[PBEsol on HSE06 bands+SOC] CdZnS₂ (space group P3m1), ε_biax = -1% in the (0001) plane: isotropically averaged electron mobility μe at 300 K = 392.0 cm² V⁻¹ s⁻¹, average electron mobility in the strained plane at 300 K = 371.9 cm² V⁻¹ s⁻¹, electron mobility perpendicular to the strained plane at 300 K = 432.1 cm² V⁻¹ s⁻¹, directionally averaged hole mobility at 300 K = 26.98 cm² V⁻¹ s⁻¹, ⟨μh⟩ in the strained plane (300 K) = 30.60 cm² V⁻¹ s⁻¹, p-type carrier mobility at 300 K, perpendicular to the plane of applied strain = 19.75 cm² V⁻¹ s⁻¹
[PBEsol on HSE06 bands+SOC] 3R-MoSSe (space group R3m): isotropically averaged electron mobility μe at 300 K = 118.6 cm² V⁻¹ s⁻¹, electron mobility perpendicular to the c axis at 300 K = 121.2 cm² V⁻¹ s⁻¹, c-axis electron mobility μn (300 K) = 113.4 cm² V⁻¹ s⁻¹, directionally averaged hole mobility at 300 K = 205.8 cm² V⁻¹ s⁻¹, hole mobility in the ab plane at 300 K = 253.9 cm² V⁻¹ s⁻¹, μh along c at 300 K = 109.8 cm² V⁻¹ s⁻¹
[PBEsol on HSE06 bands+SOC] YGa2AlN4 (space group Pm): isotropically averaged electron mobility μe at 300 K = 661.9 cm² V⁻¹ s⁻¹, directionally averaged hole mobility at 300 K = 22.14 cm² V⁻¹ s⁻¹
[PBEsol on HSE06 bands+SOC] MgZn₂S₃ (space group I4̄m2), shear strain of +0.75% between the [001] and [110] directions: isotropically averaged electron mobility μe at 300 K = 339.6 cm² V⁻¹ s⁻¹, directionally averaged hole mobility at 300 K = 26.07 cm² V⁻¹ s⁻¹
[PBEsol on HSE06 bands+SOC] ScInN₂ (space group R3̄m) (remark: doubtful): isotropically averaged electron mobility μe at 300 K = 113.9 cm² V⁻¹ s⁻¹, electron mobility perpendicular to the c axis at 300 K = 111.5 cm² V⁻¹ s⁻¹, c-axis electron mobility μn (300 K) = 118.7 cm² V⁻¹ s⁻¹, average electron mobility in the strained plane at 300 K = 111.5 cm² V⁻¹ s⁻¹, electron mobility perpendicular to the strained plane at 300 K = 118.7 cm² V⁻¹ s⁻¹, directionally averaged hole mobility at 300 K = 163.9 cm² V⁻¹ s⁻¹
[PBEsol on HSE06 bands+SOC] 2H-SnS₂ (space group P3̄m1), under uniaxial strain of +0.8% in the [112̄0] direction: isotropically averaged electron mobility μe at 300 K = 65.82 cm² V⁻¹ s⁻¹, electron mobility along the stress direction at 300 K = 104.2 cm² V⁻¹ s⁻¹, average electron mobility perpendicular to the stress at 300 K = 46.63 cm² V⁻¹ s⁻¹; vs expt.: SnS2 (P-3m1): electron mobility 46 cm²/(V s) (single crystal, 298 K, n-type, vapor transport, annealed 500 C in sulfur)
[PBEsol on HSE06 bands+SOC] Na₂AsH (space group I4mm): isotropically averaged electron mobility μe at 300 K = 188.6 cm² V⁻¹ s⁻¹, electron mobility perpendicular to the c axis at 300 K = 226.0 cm² V⁻¹ s⁻¹, c-axis electron mobility μn (300 K) = 113.7 cm² V⁻¹ s⁻¹, directionally averaged hole mobility at 300 K = 24.29 cm² V⁻¹ s⁻¹, hole mobility in the ab plane at 300 K = 28.90 cm² V⁻¹ s⁻¹, μh along c at 300 K = 15.07 cm² V⁻¹ s⁻¹
[PBEsol on HSE06 bands+SOC] In2AlP2As (space group P3m1), +0.5% biaxial strain in the (0001) plane: isotropically averaged electron mobility μe at 300 K = 3141 cm² V⁻¹ s⁻¹, average electron mobility in the strained plane at 300 K = 3246 cm² V⁻¹ s⁻¹, electron mobility perpendicular to the strained plane at 300 K = 2930 cm² V⁻¹ s⁻¹, directionally averaged hole mobility at 300 K = 151.5 cm² V⁻¹ s⁻¹, ⟨μh⟩ in the strained plane (300 K) = 156.4 cm² V⁻¹ s⁻¹, p-type carrier mobility at 300 K, perpendicular to the plane of applied strain = 141.7 cm² V⁻¹ s⁻¹
[PBEsol on HSE06 bands+SOC] InAl₂P₂N (space group I4̄m2): isotropically averaged electron mobility μe at 300 K = 1675 cm² V⁻¹ s⁻¹, electron mobility perpendicular to the c axis at 300 K = 1393 cm² V⁻¹ s⁻¹, c-axis electron mobility μn (300 K) = 2239 cm² V⁻¹ s⁻¹, directionally averaged hole mobility at 300 K = 117.2 cm² V⁻¹ s⁻¹, hole mobility in the ab plane at 300 K = 141.8 cm² V⁻¹ s⁻¹, μh along c at 300 K = 68.02 cm² V⁻¹ s⁻¹
[PBEsol on HSE06 bands+SOC] ZnO: isotropically averaged electron mobility μe at 300 K = 311.4 cm² V⁻¹ s⁻¹, electron mobility perpendicular to the c axis at 300 K = 338.1 cm² V⁻¹ s⁻¹, c-axis electron mobility μn (300 K) = 258.2 cm² V⁻¹ s⁻¹; vs expt.: electron mobility 200 cm²/(V s) (wurtzite, bulk), electron mobility 150 cm²/(V s) (hexagonal, single crystal, 9.3e+16 carriers per cm³, in the basal plane, Hall mobility, hydrothermal, n-type), electron mobility 170 cm²/(V s) (wurtzite, single crystal, along c, 300 K, Hall mobility)
[PBEsol on HSE06 bands+SOC] alpha-HgS, ε_biax = +1% in the (0001) plane: isotropically averaged electron mobility μe at 300 K = 44.89 cm² V⁻¹ s⁻¹, average electron mobility in the strained plane at 300 K = 37.06 cm² V⁻¹ s⁻¹, electron mobility perpendicular to the strained plane at 300 K = 60.54 cm² V⁻¹ s⁻¹; vs expt.: unstrained HgS (cinnabar (α, hexagonal), P3121): electron mobility 45 cm²/(V s)
[PBEsol on HSE06 bands+SOC] ScGaAl₂N₄ (space group Pmm2), ε_biax = +1.5% in the (001) plane: isotropically averaged electron mobility μe at 300 K = 381.0 cm² V⁻¹ s⁻¹, average electron mobility in the strained plane at 300 K = 381.0 cm² V⁻¹ s⁻¹, electron mobility perpendicular to the strained plane at 300 K = 381.2 cm² V⁻¹ s⁻¹, directionally averaged hole mobility at 300 K = 14.12 cm² V⁻¹ s⁻¹, ⟨μh⟩ in the strained plane (300 K) = 16.83 cm² V⁻¹ s⁻¹, p-type carrier mobility at 300 K, perpendicular to the plane of applied strain = 8.694 cm² V⁻¹ s⁻¹
[PBEsol on HSE06 bands+SOC] InGa2P3 (space group P3m1), -0.8% biaxial strain in the (0001) plane: isotropically averaged electron mobility μe at 300 K = 2599 cm² V⁻¹ s⁻¹, average electron mobility in the strained plane at 300 K = 2592 cm² V⁻¹ s⁻¹, electron mobility perpendicular to the strained plane at 300 K = 2612 cm² V⁻¹ s⁻¹, directionally averaged hole mobility at 300 K = 210.7 cm² V⁻¹ s⁻¹, ⟨μh⟩ in the strained plane (300 K) = 281.6 cm² V⁻¹ s⁻¹, p-type carrier mobility at 300 K, perpendicular to the plane of applied strain = 69.04 cm² V⁻¹ s⁻¹
[PBEsol on HSE06 bands+SOC] half-Heusler YPdSb (space group F-43m), -1.2% biaxial strain in the (001) plane: isotropically averaged electron mobility μe at 300 K = 134.5 cm² V⁻¹ s⁻¹, average electron mobility in the strained plane at 300 K = 111.5 cm² V⁻¹ s⁻¹, electron mobility perpendicular to the strained plane at 300 K = 180.6 cm² V⁻¹ s⁻¹, directionally averaged hole mobility at 300 K = 1486 cm² V⁻¹ s⁻¹, ⟨μh⟩ in the strained plane (300 K) = 1466 cm² V⁻¹ s⁻¹, p-type carrier mobility at 300 K, perpendicular to the plane of applied strain = 1526 cm² V⁻¹ s⁻¹
[PBEsol on HSE06 bands+SOC] anti-Ruddlesden-Popper Ca₄P₂O: isotropically averaged electron mobility μe at 300 K = 88.76 cm² V⁻¹ s⁻¹, electron mobility perpendicular to the c axis at 300 K = 110.4 cm² V⁻¹ s⁻¹, c-axis electron mobility μn (300 K) = 45.45 cm² V⁻¹ s⁻¹
[PBEsol on HSE06 bands+SOC] wurtzite ZnS (space group P6₃mc), ε_biax = +2% in the (101̄0) plane: isotropically averaged electron mobility μe at 300 K = 405.6 cm² V⁻¹ s⁻¹, average electron mobility in the strained plane at 300 K = 418.5 cm² V⁻¹ s⁻¹, electron mobility perpendicular to the strained plane at 300 K = 379.7 cm² V⁻¹ s⁻¹, directionally averaged hole mobility at 300 K = 49.36 cm² V⁻¹ s⁻¹, ⟨μh⟩ in the strained plane (300 K) = 27.51 cm² V⁻¹ s⁻¹, p-type carrier mobility at 300 K, perpendicular to the plane of applied strain = 93.04 cm² V⁻¹ s⁻¹; vs expt.: unstrained ZnS (phase not stated): hole mobility 10 cm²/(V s) (300 K, high-purity); unstrained ZnS (sphalerite, F-43m): electron mobility 180 cm²/(V s) (298 K)
[PBEsol on HSE06 bands+SOC] tetragonal GeO₂, under uniaxial strain of +1.6% in the [001] direction: isotropically averaged electron mobility μe at 300 K = 476.0 cm² V⁻¹ s⁻¹, electron mobility along the stress direction at 300 K = 588.2 cm² V⁻¹ s⁻¹, average electron mobility perpendicular to the stress at 300 K = 420.0 cm² V⁻¹ s⁻¹
[PBEsol on HSE06 bands+SOC] InGa₂N₃ (space group P3m1), ε_biax = -1.2% in the (0001) plane: isotropically averaged electron mobility μe at 300 K = 2080 cm² V⁻¹ s⁻¹, average electron mobility in the strained plane at 300 K = 1890 cm² V⁻¹ s⁻¹, electron mobility perpendicular to the strained plane at 300 K = 2461 cm² V⁻¹ s⁻¹, directionally averaged hole mobility at 300 K = 46.90 cm² V⁻¹ s⁻¹, ⟨μh⟩ in the strained plane (300 K) = 64.92 cm² V⁻¹ s⁻¹, p-type carrier mobility at 300 K, perpendicular to the plane of applied strain = 10.84 cm² V⁻¹ s⁻¹; vs expt.: InGa2N3 (alloy, P63mc): electron mobility 30 cm²/(V s) (film, doped, 300 nm, 1.7e+19 carriers per cm³, in the basal plane, 295 K, Hall mobility, mid-infrared optical Hall effect)
[PBEsol on HSE06 bands+SOC] ScIn₂AlN₄ (space group Amm2), pressure: 15 GPa: isotropically averaged electron mobility μe at 300 K = 688.5 cm² V⁻¹ s⁻¹, directionally averaged hole mobility at 300 K = 15.15 cm² V⁻¹ s⁻¹
[PBEsol on HSE06 bands+SOC] Ca₂IrH₅ (space group I4mm): isotropically averaged electron mobility μe at 300 K = 39.06 cm² V⁻¹ s⁻¹, electron mobility perpendicular to the c axis at 300 K = 35.33 cm² V⁻¹ s⁻¹, c-axis electron mobility μn (300 K) = 46.51 cm² V⁻¹ s⁻¹
[PBEsol on HSE06 bands+SOC] GaAs, under uniaxial strain of +2.4% in the [111] direction: isotropically averaged electron mobility μe at 300 K = 10300 cm² V⁻¹ s⁻¹, electron mobility along the stress direction at 300 K = 10330 cm² V⁻¹ s⁻¹, average electron mobility perpendicular to the stress at 300 K = 10280 cm² V⁻¹ s⁻¹, directionally averaged hole mobility at 300 K = 684.0 cm² V⁻¹ s⁻¹, μh along the stress axis at 300 K = 218.3 cm² V⁻¹ s⁻¹, average hole mobility perpendicular to the stress at 300 K = 916.9 cm² V⁻¹ s⁻¹; vs expt.: unstrained GaAs (F-43m): hole mobility 400 cm²/(V s) (bulk); unstrained GaAs (ZnS type, F-43m): electron mobility 8500 cm²/(V s)
[PBEsol on HSE06 bands+SOC] BeZnO₂ (space group I4̄2d): isotropically averaged electron mobility μe at 300 K = 179.4 cm² V⁻¹ s⁻¹, electron mobility perpendicular to the c axis at 300 K = 191.6 cm² V⁻¹ s⁻¹, c-axis electron mobility μn (300 K) = 155.0 cm² V⁻¹ s⁻¹
[PBEsol on HSE06 bands+SOC] GaSiCN (space group P3m1): isotropically averaged electron mobility μe at 300 K = 975.9 cm² V⁻¹ s⁻¹, electron mobility perpendicular to the c axis at 300 K = 939.9 cm² V⁻¹ s⁻¹, c-axis electron mobility μn (300 K) = 1048 cm² V⁻¹ s⁻¹, directionally averaged hole mobility at 300 K = 85.41 cm² V⁻¹ s⁻¹, hole mobility in the ab plane at 300 K = 101.3 cm² V⁻¹ s⁻¹, μh along c at 300 K = 53.56 cm² V⁻¹ s⁻¹
[PBEsol on HSE06 bands+SOC] Sc₂Se₃ (space group Immm), under uniaxial strain of +0.5% in the [010] direction: isotropically averaged electron mobility μe at 300 K = 86.80 cm² V⁻¹ s⁻¹, electron mobility along the stress direction at 300 K = 36.67 cm² V⁻¹ s⁻¹, average electron mobility perpendicular to the stress at 300 K = 111.9 cm² V⁻¹ s⁻¹, directionally averaged hole mobility at 300 K = 155.4 cm² V⁻¹ s⁻¹, μh along the stress axis at 300 K = 134.7 cm² V⁻¹ s⁻¹, average hole mobility perpendicular to the stress at 300 K = 165.8 cm² V⁻¹ s⁻¹
[PBEsol on HSE06 bands+SOC] MgCdS₂ (space group P4̄m2): isotropically averaged electron mobility μe at 300 K = 248.2 cm² V⁻¹ s⁻¹, electron mobility perpendicular to the c axis at 300 K = 250.6 cm² V⁻¹ s⁻¹, c-axis electron mobility μn (300 K) = 243.5 cm² V⁻¹ s⁻¹, directionally averaged hole mobility at 300 K = 19.10 cm² V⁻¹ s⁻¹, hole mobility in the ab plane at 300 K = 20.15 cm² V⁻¹ s⁻¹, μh along c at 300 K = 17.01 cm² V⁻¹ s⁻¹
[PBEsol on HSE06 bands+SOC] Mg₂SSe (space group R3̄m), ε_biax = -1% in the (0001) plane: isotropically averaged electron mobility μe at 300 K = 145.5 cm² V⁻¹ s⁻¹, average electron mobility in the strained plane at 300 K = 143.5 cm² V⁻¹ s⁻¹, electron mobility perpendicular to the strained plane at 300 K = 149.6 cm² V⁻¹ s⁻¹, directionally averaged hole mobility at 300 K = 39.60 cm² V⁻¹ s⁻¹, ⟨μh⟩ in the strained plane (300 K) = 56.22 cm² V⁻¹ s⁻¹, p-type carrier mobility at 300 K, perpendicular to the plane of applied strain = 6.366 cm² V⁻¹ s⁻¹
[PBEsol on HSE06 bands+SOC] alpha-SnS (space group Pnma), ε_biax = -1.5% in the (001) plane: isotropically averaged electron mobility μe at 300 K = 184.5 cm² V⁻¹ s⁻¹, average electron mobility in the strained plane at 300 K = 181.4 cm² V⁻¹ s⁻¹, electron mobility perpendicular to the strained plane at 300 K = 190.8 cm² V⁻¹ s⁻¹, ⟨μh⟩ in the strained plane (300 K) = 21.69 cm² V⁻¹ s⁻¹; vs expt.: SnS (Pnma): hole mobility 7.32 cm²/(V s) (polycrystal, 9e+14 carriers per cm³, 295 K, Hall mobility, van der Pauw Hall effect); unstrained SnS (orthorhombic, Pnma): electron mobility 13 cm²/(V s)
[PBEsol on HSE06 bands+SOC] ScAl₂N₃ (space group Imm2): isotropically averaged electron mobility μe at 300 K = 337.1 cm² V⁻¹ s⁻¹, directionally averaged hole mobility at 300 K = 26.64 cm² V⁻¹ s⁻¹
[PBEsol on HSE06 bands+SOC] InGaAl₂N₄ (space group I4̄2m), ε_biax = +2.4% in the (001) plane: isotropically averaged electron mobility μe at 300 K = 957.5 cm² V⁻¹ s⁻¹, average electron mobility in the strained plane at 300 K = 1024 cm² V⁻¹ s⁻¹, electron mobility perpendicular to the strained plane at 300 K = 824.0 cm² V⁻¹ s⁻¹, directionally averaged hole mobility at 300 K = 56.41 cm² V⁻¹ s⁻¹, ⟨μh⟩ in the strained plane (300 K) = 55.18 cm² V⁻¹ s⁻¹, p-type carrier mobility at 300 K, perpendicular to the plane of applied strain = 58.87 cm² V⁻¹ s⁻¹
[PBEsol on HSE06 bands+SOC] ScGaAlN₃ (space group P3m1), ε_biax = +1.5% in the (0001) plane: isotropically averaged electron mobility μe at 300 K = 188.8 cm² V⁻¹ s⁻¹, average electron mobility in the strained plane at 300 K = 192.2 cm² V⁻¹ s⁻¹, electron mobility perpendicular to the strained plane at 300 K = 182.0 cm² V⁻¹ s⁻¹, directionally averaged hole mobility at 300 K = 99.63 cm² V⁻¹ s⁻¹, ⟨μh⟩ in the strained plane (300 K) = 32.23 cm² V⁻¹ s⁻¹, p-type carrier mobility at 300 K, perpendicular to the plane of applied strain = 234.4 cm² V⁻¹ s⁻¹